Simulation summary

CoCu (space group Pmmn) by PET-OMat-S (machine-learned potential) -> cell volume per atom 11 Å³ per atom
WC-type tantalum monocarbide by PET-OMat-S (machine-learned potential) -> cell volume per atom 12 Å³ per atom [experimental value: TaC (Fm-3m): volume 11.04 Å³/atom (diffraction)]
WMo2ReS8 (space group Cm), -4.5% uniaxial strain along [010] by GFN1-xTB (tight binding) (remark: doubtful: it relaxed to a cell whose proportions differ from the given one's by over 8%) -> cell volume per atom 17 Å³ per atom
PbHgI4 (space group P3m1) by PBEsol+D3 -> cell volume per atom 37 Å³ per atom
In4Ga2P3As3 (space group Cm), -1.5% biaxial strain in the (001) plane by PET-OMat-S+D3(BJ) (machine-learned potential) -> cell volume per atom 25 Å³ per atom
Cu (copper) by DFT-r2SCAN -> cell volume per atom 11 Å³ per atom [experimental value: volume 11.49 Å³/atom (180 K, diffraction)]
ZrNi4Zn (space group F-43m), under biaxial strain of +1.6% in the (110) plane by PET-OMat-S (machine-learned potential) -> cell volume per atom 13 Å³ per atom
LuScTa2O8 (space group P2), under biaxial strain of -0.75% in the (001) plane by DFT-PBEsol -> cell volume per atom 12 Å³ per atom
TaMo2C3 (space group P-6m2), uniaxial strain ε = +1.6% along [0001] by PET-OMat-S (machine-learned potential) -> cell volume per atom 11 Å³ per atom
ordered Cu3Al0.5Ga0.5 (space group Pmm2) by PET-OMAD-S (machine-learned potential) -> cell volume per atom 12 Å³ per atom
MgSnSeTe (space group Ima2) by DFT-r2SCAN -> cell volume per atom 29 Å³ per atom
Sb6AlP4As3 (space group R3m) by DFT-PBEsol -> cell volume per atom 30 Å³ per atom
CsAgF3 perovskite (space group I4/mcm) by DFT (LDA) -> cell volume per atom 16 Å³ per atom [experimental value: volume 17.94 Å³/atom (diffraction)]
LiCl (space group P63mc) by MACE-MPA-0+D3(BJ) (machine-learned potential) -> cell volume per atom 20 Å³ per atom [experimental value: LiCl (Fm-3m): volume 17.00 Å³/atom (diffraction)]
WReS4 (space group Pm) by optB88-vdW -> cell volume per atom 19 Å³ per atom
FeCoPtNi (space group Pmmm), under biaxial strain of -1.2% in the (010) plane by EAM (force field) -> cell volume per atom 12 Å³ per atom